{"formula": "Tm6Ni2Sn", "sg": "Immm", "xc": "DFT (PBEsol)", "volume [Å³ per atom]": 23.2}
{"formula": "Cs2Se3", "sg": "Cmc2_1, orthorhombic", "xc": "r²SCAN+rVV10", "volume [Å³ per atom]": 37.0, "observed": "volume = 37.86 Å³/atom (diffraction)"}
{"formula": "Ca6TeS5", "sg": "C2/m, monoclinic", "xc": "hybrid DFT (HSE06)", "lattice thermal conductivity in its best direction at 300 K by the Boltzmann equation in HSE06 [W/(m K)]": 5.08}
{"formula": "Ruddlesden-Popper SnBa2O4", "sg": "I4/mmm, tetragonal", "xc": "r²SCANh", "static dielectric constant": 16.8}
{"formula": "ZnTlAsO4", "sg": "P2_1, monoclinic", "xc": "hybrid DFT (HSE06)", "calculated band gap [eV]": 4.61}
{"formula": "spinel CdY2Te4", "xc": "DFT (r2SCAN)", "net magnetic moment [μB per atom]": 0.00}
{"formula": "SnNi5Se2", "sg": "I4/mmm, tetragonal", "xc": "DFT (PBEsol)", "density [g/cm³]": 7.89, "energy above competing phases [meV/atom]": -11, "states at Fermi level [per eV per atom]": 0.56}
{"formula": "ThGeO4", "sg": "I4_1/amd, tetragonal", "case": "start: r²SCAN, carriers: electrons", "xc": "G0W0 from r²SCAN", "electron mass by G0W0, in the lightest direction [mₑ]": 0.26, "electron mass by G0W0, in the heaviest direction [mₑ]": 0.35, "assured density-of-states mass of the electrons by G0W0 [mₑ]": 0.31, "complexity factor of the electrons by G0W0": 1, "assured complexity factor of the electrons by G0W0": 1}